{"compound": "InSb", "space_group": "Cmcm", "system": "ε_biax = +2.4% in the (010) plane", "method": "SevenNet-0 (machine-learned potential)", "remark": "doubtful", "average volume per atom [Å3/atom]": 31.1, "experiment": "unstrained InSb (F-43m): volume = 34.12 Å³/atom (diffraction)"}
{"compound": "Nb", "system": "under uniaxial strain of -1.5% in the [001] direction", "method": "HSE03+SOC", "N(E) within ~0.2 eV of EF [states/eV per atom]": 1.339, "⟨vF⟩ [10⁵ m/s]": 6.267}
{"compound": "AgGaHfPd", "space_group": "F-43m", "system": "at the lattice parameters of HfPdCuGa", "method": "HISS", "computed band gap [eV]": 0.00}
{"compound": "ordered Al0.25Ga0.75N", "space_group": "P-43m", "method": "HSE06", "computed band gap [eV]": 3.64, "experiment": "Al0.25Ga0.75N (alloy): optical gap = 4.2 eV (film, nanostructure, 10 K, approximate absorption edge, waveguide layer in GaN quantum dot heterostructure, photoluminescence excitation)"}
{"compound": "Be2Si2P3Sb", "space_group": "C2", "method": "PBEsol", "polycrystalline shear wave velocity [km/s]": 4.302, "θD from elastic constants [K]": 539.1}
{"compound": "Ru5Si4Ta", "space_group": "P4/mmm", "system": "ε_biax = +0.75% in the (110) plane", "method": "HSE06", "N(E) within ~0.2 eV of EF [states/eV per atom]": 0.293, "mean in-plane stress σ∥ (positive = tensile) [GPa]": 2.389}
{"compound": "Ni2Pt2V", "space_group": "C2/m", "method": "LDA", "remark": "doubtful: it includes the strain energy of another functional's geometry", "ΔEf [eV per atom]": -0.33}
{"compound": "NiPd3In2", "space_group": "P-3m1", "method": "PET-OMat-S (machine-learned potential)", "ΔEf [eV per atom]": -0.34}